Computed values

PBEsol+SOC predicts that CaPtSiGe2 (I4mm) (+2.4% isotropic strain within the (110) plane) has a DOS near EF (about ±0.2 eV) of 0.315 states/eV per atom. DFT-PBEsol predicts that Ir2Ru (Immm) has a minimum optical phonon frequency ω_min at the Γ point (imaginary modes negative) of 132.6 cm-1, an electron-phonon coupling strength λ of 0.461 and an electron mean free path at 300 K of 7.442 nm. r2SCAN+D3(BJ) gives ScNbB2 (Amm2) an E_form of -0.7 eV atom⁻¹. DFT (LDA) gives Al6PAs2Sb3 (P3m1) (remark: doubtful: it includes the strain energy of another functional's geometry) an E_form of -0.3 eV atom⁻¹. DFT-PBEsol gives ordered Cs1.5Rb0.5AuP (Pm) a minimum optical phonon frequency ω_min at the Γ point (imaginary modes negative) of 32.82 cm-1. DFT (LDA) predicts that Ti7Au (P4/mmm) (remark: doubtful: it includes the strain energy of another functional's geometry) has an E_form of -0.1 eV atom⁻¹. PBEsol+D3(BJ) gives BeCu2Br4 (I-42m) a harmonic mean of the directional hole effective masses of 1.143 m₀. MS0 predicts that TlSbF6 (R-3m) has a computed Eg of 4.6 eV. r2SCAN+SOC predicts that Sr2AsI (R-3m) has a V/N of 36 Å³ per atom. DFT-r2SCAN predicts that TlInSeCl6 (I-4) (under uniaxial strain of -0.8% in the [001] direction) has an average high-frequency dielectric constant of 4.522 and a polarization-averaged long-wavelength refractive index of 2.127. PET-OMat-S (machine-learned potential) gives MnFe2 (Cmcm) (-2.4% isotropic strain within the (100) plane) a minimum optical phonon frequency ω_min at the Γ point (imaginary modes negative) of 168.9 cm-1. SevenNet-l3i5 (machine-learned potential) predicts that Mg2LaAs2 (P-3m1) has a K0 of 58 GPa. DFT-r2SCAN predicts that ordered Sc0.6Ga0.2Al0.2N (R3m) (under uniaxial strain of +1.5% in the [0001] direction) has a computed Eg of 2.7 eV. HSE12 gives TlNaTeBr4Cl2 (C2) a minimum optical phonon frequency ω_min at the Γ point (imaginary modes negative) of 16.73 cm-1. SCAN predicts that FeIr7 (Fm-3m) (remark: not the ground state) has a spin polarization ratio near the Fermi energy of -0.85 % and a largest atomic spin magnetic moment of 3.480 Bohr magnetons. MACE-MPA-0 (machine-learned potential) gives CsMg4PAs2 (P4/mmm) (+1% isotropic strain within the (100) plane) a strain energy of 0.800 meV per atom and an avg. in-plane stress (+ = tension) of 0.478 GPa. DFT-PBEsol gives BiTaO4 (Cm) a V/N of 15 Å³ per atom. Experiment gives BiTaO4 (Pnna) a volume of 13.72 Å³/atom (diffraction). DFT-PBEsol gives Rb3YI6 (R-3) (remark: doubtful) an electron band mass of 2.36 m₀. DFT-r2SCAN predicts that SrMgZnGa2 (I-4m2) (at a pressure of 4 GPa) (remark: without LO-TO splitting) has an ω_max(Γ) of 270 cm-1. DFT-HSE06 gives CoRu7 (Fm-3m) a K0 of 346 GPa. DFT-PBEsol predicts that CaMg2H6 (P4/mmm) has a computed direct gap Eg,dir of 2.146 eV. DFT-PBEsol predicts that IrAsTe (Pmn2_1) (-2% isotropic strain within the (100) plane) (remark: without LO-TO splitting) has an ω_max(Γ) of 286 cm-1. rMS-RPBEl gives LaNiPdAs2 (I-4m2) (+1% isotropic strain within the (110) plane) a V/N of 19 Å³ per atom. SevenNet-l3i5 (machine-learned potential) predicts that SrTiP2O8 (P-3) has a V/N of 13 Å³ per atom. When SrTiP2O8 (C2/c) is measured, the volume is 12.90 Å³/atom (293 K, diffraction). r2SCAN+D3(BJ) gives P (P2/m) (remark: without LO-TO splitting) an ω_max(Γ) of 477 cm-1. Experimentally, P (orthorhombic A17 black phosphorus, Cmce) has a highest zone-centre phonon of 467 cm⁻¹ (Raman). DFT (LDA) gives ZnInAl3 (Cm) a V/N of 18 Å³ per atom. vdW-DF2 gives PtPdAgIn (Pmmm) a minimum optical phonon frequency ω_min at the Γ point (imaginary modes negative) of 66.42 cm-1. RPA@r2SCAN gives ZrRuFeSi (F-43m) an E_form of -0.5 eV atom⁻¹. DFT (LDA) predicts that Rb2K3LiO2Te (Pmm2) has an electron band mass of 0.36 m₀. DFT-PBEsol gives HfPb2GeO8 (Cmm2) an elastic Debye temperature θD of 420.9 K. HISS gives In3Al2P5 (I-4m2) (-1% biaxial strain in the (001) plane) a computed Eg of 2.4 eV. In the lab, In3Al2P5 (alloy, P63mc) shows a band gap of 2.23 eV (nanostructure, 300 K, photoluminescence). HSE06+D3(BJ) predicts that NbN2F4 (P-1) has a computed Eg of 0.0 eV.